Simulation summary

Formula, Symmetry, Case, experimental value, Method, Remark, Result
intermetallic IrAgCu3, No. 8, +1.2% biaxial strain in the (001) plane, -, PET-OMAD-S (machine-learned potential), without LO-TO splitting, highest zone-center phonon 245 cm⁻¹
ScSBr, No. 12, -, -, DFT (LDA), -, formation energy -1.9 eV per atom
HfTa2C2 (hafnium tantalum carbide), No. 71, -, -, HSEsol, -, bulk modulus 240 GPa
intermetallic MoIrPt8, No. 83, -, -, DFT (r2SCAN), -, density of states within about 0.4 eV of the Fermi level 0.913 states/eV per atom; highest zone-centre vibration of the computed cell 188.9 cm⁻¹; energy of mixing from IrPt4 and MoPt4 in the I4/m structure -30.08 meV/atom
Tl3VSe3S, No. 160, -, -, PET-OMat-S (machine-learned potential), -, formation energy -0.6 eV per atom
Cu2GaPSe4, No. 121, -, -, DFT (LDA), without LO-TO splitting, highest zone-center phonon 245 cm⁻¹
intermetallic LaCuAl2Ga, No. 107, -1.5% biaxial strain in the (001) plane, -, DFT-PBEsol, without LO-TO splitting, highest zone-center phonon 304 cm⁻¹
B2 PdAl, -, -, -, DFT (LDA), without LO-TO splitting, highest zone-center phonon 242 cm⁻¹
Ge5Si, No. 4, -, -, optB88-vdW, -, electron effective mass 0.11 electron masses
Au2SnSb (gold tin antimonide), No. 166, -, -, MACE-MPA-0 (machine-learned potential), -, bulk modulus 64 GPa
NbTi3, I4/mmm, -, -, DFT (r2SCAN), without LO-TO splitting, highest zone-center phonon 241 cm⁻¹
Ta3AlC2 MAX phase, -, -, -, hybrid DFT (HSE06), -, density of states within about 0.4 eV of the Fermi level 0.120 states/eV per atom
ZnHgPb2O6, R3, -, -, TM, -, formation energy -0.9 eV per atom
Ba2SeH2, No. 139, -, -, DFT-PBEsol, -, formation energy -1.1 eV per atom
TiN (titanium nitride), No. 194, started as P63/mmc, "TiN (rock-salt, Fm-3m): formation enthalpy = -332.2 kJ/mol (298 K)", RPA@r²SCAN, -, formation energy -1.6 eV per atom
Ti6HfNb2In3, Cmmm, -1.2% biaxial strain in the (001) plane, -, hybrid DFT (HSE06), -, calculated band gap 0.0 eV
PtTe (platinum telluride), No. 166, +1.2% uniaxial strain along [1-100], unstrained PtTe (R-3m): volume = 22.65 Å³/atom (diffraction), HSE06+D3(BJ), -, volume 21 Å³ per atom
ordered GaP0.5Sb0.5, No. 160, -1.2% biaxial strain in the (0001) plane, -, DFT (r2SCAN), -, lowest optical phonon at the zone centre (negative if imaginary) 41.25 cm⁻¹
zircon-type HfSiO4, -, +1.5% biaxial strain in the (001) plane, -, DFT (r2SCAN), -, strain normal to the (001) plane -0.877 %
ordered AlP0.5As0.5, No. 122, -, -, DFT (LDA), -, calculated smallest direct gap 1.387 eV
CuAgHgSnSe4, No. 82, -, -, HSE12, -, calculated band gap 0.7 eV
ordered Hg0.2Zn0.8Se0.8Te0.2, No. 44, -, -, PBE0, -, calculated smallest direct gap 1.799 eV
intermetallic NbPdAl, No. 107, -, -, AM05, -, density of states within about 0.2 eV of the Fermi level 0.335 states/eV per atom; mean Fermi velocity 5.098 10⁵ m/s
CuPbSb (copper lead antimonide), No. 198, -, -, hybrid DFT (HSE06), -, density of states within about 0.4 eV of the Fermi level 0.414 states/eV per atom; elastic constant C11 47.07 GPa; elastic constant C12 40.22 GPa; elastic constant C44 -5.45 GPa; highest zone-centre vibration of the computed cell 179.0 cm⁻¹
CuMg2AlTe4 (copper magnesium aluminum telluride), No. 121, -, -, DFT-PBEsol, -, elastic Debye temperature 204.0 K
ZnPSe, No. 31, -, -, revTPSS, -, density of states within about 0.2 eV of the Fermi level 0.362 states/eV per atom
NaPd3B (sodium palladium boride), No. 191, -, -, mBEEF, -, formation energy -0.4 eV per atom
anti-NiAs-type NbN, -, at 10 GPa, -, mBEEF, -, density of states within about 0.2 eV of the Fermi level 0.179 states/eV per atom; mean Fermi velocity 4.881 10⁵ m/s
InAl4N5, R-3m, +1.6% biaxial strain in the (0001) plane, -, DFT-PBEsol, without LO-TO splitting, highest zone-center phonon 760 cm⁻¹
intermetallic RuCu3, No. 139, -, -, hybrid DFT (HSE06), -, density of states within about 0.2 eV of the Fermi level 0.807 states/eV per atom; mean Fermi velocity 2.459 10⁵ m/s
ordered In0.25Al0.75Sb, No. 121, "+2% biaxial strain in the (100) plane, other dimensions held", -, hybrid DFT (HSE06), -, calculated band gap 1.3 eV
Ti3Fe, Immm, -, -, hybrid DFT (HSE06), -, lowest optical phonon at the zone centre (negative if imaginary) 125.7 cm⁻¹